Calculated properties

Q: What does LDA give for magnesium tungsten nitride (Mg₃WN₃) (Cmcm, no. 63)?
A: The V/N is 11.1 A^3/atom.

Q: What does vdW-DF2 give for ordered Ga₀.₅Al₀.₅BP₂ (Amm2, no. 38)?
A: The V/N is 16.7 A^3/atom.

Task: estimate the SevenNet-l3i5 (machine-learned potential) result for YNi2Ge (R-3m).
Answer: V/N 16.8 A^3/atom

Task: estimate the SevenNet-0 (machine-learned potential) result for rhombohedral gadolinium oxyfluoride.
Answer: V/N 14.2 A^3/atom

Q: What does PBEsol give for VWMo2Si8 (P4/mmm)?
A: The V/N is 13.1 A^3/atom.

Q: What does SevenNet-0 (machine-learned potential) give for potassium scandium hydride (K₂ScH₅) (P4/mmm, no. 123)?
A: The V/N is 19.1 A^3/atom.

Task: estimate the r2SCAN result for intermetallic TiTaNbRu₃ (P3m1, no. 156).
Answer: V/N 15.3 A^3/atom

Task: estimate the SG4 result for intermetallic Ba₂MgCu (R3m, no. 160).
Answer: V/N 39.7 A^3/atom

Task: estimate the SG4 result for intermetallic Mg₉InSn₂ (P4/mmm, no. 123).
Answer: V/N 22.0 A^3/atom

Q: What does GFN1-xTB (tight binding) give for 8H-silicon carbide (ε_[11̄00] = +3%, uniaxial)?
A: The V/N is 11.5 A^3/atom.
Measurements on unstrained SiC (8-layer polytype, P63mc) find a volume of 10.34 Å³/atom (diffraction).

Task: estimate the MS0 result for MgCu₂SiS₃Se (Cm, no. 8).
Answer: V/N 19.3 A^3/atom

Task: estimate the PET-OMat-S (machine-learned potential) result for TaNb5Si4 (P4/m).
Answer: V/N 16.1 A^3/atom

Task: estimate the TM result for CaSe3 (Cmcm).
Answer: V/N 25.9 A^3/atom

Q: What does PBEsol give for SnGeSi6 (P3m1)?
A: The V/N is 21.9 A^3/atom.

Q: What does r2SCAN+rVV10 give for yttrium scandium gallium carbide (YSc₂GaC) (P4/mmm, no. 123)?
A: The V/N is 19.5 A^3/atom.

Task: estimate the SevenNet-0+D3(BJ) (machine-learned potential) result for GaSeI (P2₁/m, no. 11).
Answer: V/N 32.0 A^3/atom

Q: What does r2SCAN give for Pb₄ZnS₃Se₂ (I4mm, no. 107)?
A: The V/N is 26.4 A^3/atom.

Task: estimate the HSEsol result for intermetallic Sc₂ZnAl (P4/mmm, no. 123) ((110)-plane biaxial strain: +3%).
Answer: V/N 19.4 A^3/atom

Task: estimate the LDA result for w-boron nitride.
Answer: V/N 5.7 A^3/atom
When BN (F-43m) is measured, the volume is 5.91 Å³/atom (diffraction).

Q: What does r2SCAN give for Ti4S7Te (R3m)?
A: The V/N is 20.8 A^3/atom.

Task: estimate the rVV10 result for VMoNbS6 (Cm) (-1% biaxial strain in the (001) plane).
Answer: V/N 18.3 A^3/atom

Q: What does GFN1-xTB (tight binding) give for PbSi7 (Cmm2)?
A: The V/N is 25.4 A^3/atom.

Task: estimate the r2SCAN result for CdN6 (C2) (+2.4% uniaxial strain along [100]).
Answer: V/N 14.5 A^3/atom

Q: What does PBEsol give for intermetallic RuPt₅ (Cmmm, no. 65)?
A: The V/N is 14.7 A^3/atom.

Q: What does LDA give for intermetallic Zr₃V₂Zn (P4/mmm, no. 123) (remark: not the ground state; doubtful)?
A: The V/N is 17.0 A^3/atom.

Task: estimate the PBEsol result for D03 Mg₃Y.
Answer: V/N 23.9 A^3/atom

Q: What does BEEF-vdW give for GaBNP (Pmc2₁, no. 26)?
A: The V/N is 12.1 A^3/atom.

Q: What does HSE12 give for AgIr7 (P4/mmm)?
A: The V/N is 14.3 A^3/atom.

Q: What does PBEsol give for ordered MgSe₀.₇₅S₀.₂₅ (Pm3̄m, no. 221)?
A: The V/N is 19.5 A^3/atom.

Q: What does vdW-DF give for intermetallic Nb₅Ag (Cmmm, no. 65)?
A: The V/N is 18.7 A^3/atom.

Task: estimate the LDA result for L12 PtNi₃ (Pm3̄m, no. 221).
Answer: V/N 11.3 A^3/atom

Q: What does r2SCAN give for barium rhodium silicide (BaRhSi₃) (I4mm, no. 107)?
A: The V/N is 19.4 A^3/atom.